DFT results

Ru₄Cu₃Al₃ in C2/m, #12, (001) biaxial strain, ε = +3% / r²SCAN / DOS within ~0.2 eV of EF: 0.795 states/eV per atom / total energy per atom referenced to zero strain: 13.45 meV/atom / mean biaxial stress (tension positive): 5.401 GPa
Sn4SiGe3 in P3m1, +1.5% biaxial strain in the (0001) plane / PBE+rVV10L / DOS within ~0.2 eV of EF: 0.106 states/eV per atom
rock-salt lanthanum monosulfide in Fm3̄m, #225 / LDA / DOS within ~0.2 eV of EF: 0.558 states/eV per atom / average band velocity magnitude at EF: 7.082 10⁵ m/s
Na3Ag2 in P4/mmm, +4.5% shear strain between [100] and [001] / PBEsol / DOS within ~0.2 eV of EF: 0.282 states/eV per atom / total energy per atom referenced to zero strain: 1.753 meV/atom / τ: 0.522 GPa
cobalt monoboride (CoB) in Pnma, #62 / PBE (remark: doubtful) / DOS within ~0.2 eV of EF: 0.178 states/eV per atom
infinite-layer SrFeO₂ / PBEsol / DOS within ~0.2 eV of EF: 0.485 states/eV per atom / average band velocity magnitude at EF: 3.257 10⁵ m/s / electron spin polarization in an energy window around EF: -68.73 % / largest atomic spin magnetic moment: 2.934 μB [lab value: ordered moment 3.6 μB (for Fe, 10 K, neutron powder diffraction)]
WMoO6 in P4/mmm / WC (remark: doubtful) / DOS within ~0.2 eV of EF: 0.087 states/eV per atom
hafnium ditelluride (HfTe₂) in P6₃mc, #186 / optB88-vdW / DOS within ~0.2 eV of EF: 0.190 states/eV per atom / Hill-averaged shear modulus GH: 15.72 GPa / Hill-averaged Young's modulus: 39.36 GPa / elastic constant C11: 76.10 GPa / elastic constant C12: 16.51 GPa / elastic constant C13: 9.96 GPa
Ga2Al2N3As in Pm / PBEsol / DOS within ~0.2 eV of EF: 0.028 states/eV per atom
SbCoS₃ in P4mm, #99, pressure: 7.5 GPa / LDA / DOS within ~0.2 eV of EF: 0.714 states/eV per atom
TiVGe₄ in F222, #22, +3% uniaxial deformation along [010] / PBEsol / DOS within ~0.2 eV of EF: 0.473 states/eV per atom / total energy per atom referenced to zero strain: 9.356 meV/atom / tension-positive uniaxial stress: 6.461 GPa
RhPd in P4/mmm, #123, -1.2% uniaxial deformation along [110] / rVV10 / DOS within ~0.2 eV of EF: 1.784 states/eV per atom / average band velocity magnitude at EF: 3.520 10⁵ m/s
ZnAl₂GeO₆ in P6̄m2, #187 / LDA / DOS within ~0.2 eV of EF: 0.076 states/eV per atom
YB6 in Pm-3m / PBE / DOS within ~0.2 eV of EF: 0.121 states/eV per atom / Hill-averaged shear modulus GH: 78.65 GPa / Hill-averaged Young's modulus: 204.5 GPa / elastic constant C11: 455.1 GPa / elastic constant C12: 28.38 GPa / elastic constant C44: 34.17 GPa [lab value: Young's modulus 383 GPa]
Mo₃Cr₃Ga₂ in R32, #155 / PBE / DOS within ~0.2 eV of EF: 0.629 states/eV per atom
HfTaC₂ in P4/mmm, #123, constrained to the VTaC₂ lattice / r²SCAN / DOS within ~0.2 eV of EF: 0.228 states/eV per atom / average band velocity magnitude at EF: 9.060 10⁵ m/s